Computed values

Ti2ZrNi4Sb4 (I-42m) | DFT (r2SCAN) | frequency of the lowest Γ-point optical mode (negative values denote imaginary frequencies) 103.9 cm⁻¹
Sr3Ga2SnSi (Imm2) | PET-OMAD-S (machine-learned potential) (remark: without LO-TO splitting) | highest-frequency Γ mode without LO–TO splitting 277 cm⁻¹
Pb3GeS3Se (Pmmm), on the lattice of SnPb3S3Se | DFT (PBEsol) (remark: without LO-TO splitting) | highest-frequency Γ mode without LO–TO splitting 193 cm⁻¹
Ba2AuN (R-3m, No. 166) | DFT (r2SCAN) | formation energy per atom -0.71 eV/atom
Cr2Ir (Fd-3m, No. 227) | DFT (PBEsol) | cell volume per atom 12.0 A^3/atom
C2N2 (Pbca, No. 61) | RS-DDH | calculated direct band gap 8.635 eV
CaTi2Ir2 (I4/mmm, No. 139), at 5 GPa | SevenNet-l3i5 (machine-learned potential) | cell volume per atom 19.0 A^3/atom
CuAu-I ordered InGaAs2 (P-4m2) | PET-OMat-S+D3(BJ) (machine-learned potential) | cell volume per atom 25.7 A^3/atom
Cu2InAlOSe3 (P1, No. 1) | DFT (PBEsol) | formation energy per atom -0.67 eV/atom
ilmenite-type LiNbO3 (R-3, No. 148) | HISS | frequency of the lowest Γ-point optical mode (negative values denote imaginary frequencies) 174.6 cm⁻¹
Pb2AsI (R-3m, No. 166) | hybrid DFT (HSE06) | density of states within about 0.2 eV of the Fermi energy 0.023 states/eV per atom
AgCd (P4/mmm, No. 123) | HSE03+SOC | cell volume per atom 19.2 A^3/atom [measured: AgCd (Pm-3m): volume = 18.46 Å³/atom (diffraction)]